DFT results

Formula	Space group	Case	Method	Remark	Result	experimental value
FeTh2N3	Immm, no. 71	-	PBEsol	-	energy of formation -1.47 eV per atom	-
GaIn5Se6	-	two-dimensional crystal	PBEsol	doubtful	ionization potential 5.92 eV	-
CuPt-ordered InGaP2	R3m	-3.6% biaxial strain in the (10-10) plane, other dimensions held	PET-OMat-S+D3(BJ) (machine-learned potential)	without LO-TO splitting	top optical phonon 394 cm⁻¹	unstrained InGaP2 (alloy, F-43m): highest zone-centre phonon = 372 cm⁻¹ (infrared transmission)
MgCoO2	P3m1	-	r2SCAN	not the ground state	net moment 0.75 μB per atom	-